First-principles data

| Crystal | Symmetry | Case | Theory | Remark | Computed min. direct gap [eV] | observed |
|---|---|---|---|---|---|---|
| C5H8O3S2 | P21/c, no. 14 | at p = 2 GPa | DD-r²SCANH | - | 5.644 | - |
| beta-quartz silica | - | - | GW (G0W0@HSE06) | - | 9.551 | SiO2 (P42/mnm): optical gap = 8.75 eV (single crystal, 290 K, optical absorption threshold) |
| PbZn2O3 | Immm, no. 71 | - | DFT (PBEsol) | - | 1.845 | - |
| magnesium acetylide (MgC2) | P42/mnm, no. 136 | - | r²SCANh | - | 3.931 | - |
| C12H8O4S4 | C2221 | +1.2% biaxial strain in the (001) plane | HSE06+D3(BJ) | - | 2.624 | - |
| RbLiCuAs | P21/m, no. 11 | +3% equibiaxial strain in (001), other strain components zero | GW (G0W0@HSE06) | - | 1.763 | - |
| Mg3Zn3S4Se2 | P3m1 | - | DFT (LDA) | - | 1.800 | - |
| AgGaP2Se6 | P-31c, no. 163 | biaxially strained by +1% in the (0001) plane | rev-vdW-DF2 | - | 0.346 | unstrained AgGaP2Se6 (α, orthorhombic, Pbca): band gap = 2.6 eV |
| C7H5N3O6 | P-1, no. 2 | - | M06-2X | - | 6.751 | - |
| strontium peroxide (SrO2) | C2/c, no. 15 | [010], [001] shear strain component = +2.25% | M06-SX | - | 5.948 | - |
| B7N3P3As | Imm2, no. 44 | - | hybrid DFT (HSE06) | - | 1.127 | - |
| Cd2SnSiAs2Sb2 | P1, no. 1 | - | DFT (r2SCAN) | - | 0.268 | - |
| sodium selenide (Na2Se) | Pn-3m, no. 224 | keeping the Ag2Se lattice | M11 | - | 6.860 | - |
| C28H16N2 | C2/c, no. 15 | at p = 6 GPa | rVV10 | doubtful: the cell isn't fully relaxed | 1.372 | - |
| ordered GeS0.25Se0.75 | Pm, no. 6 | +2% [010] uniaxial strain | DFT (LDA) | - | 0.969 | - |
| C2H4N4 | P21/c | - | optB88-vdW | - | 5.133 | - |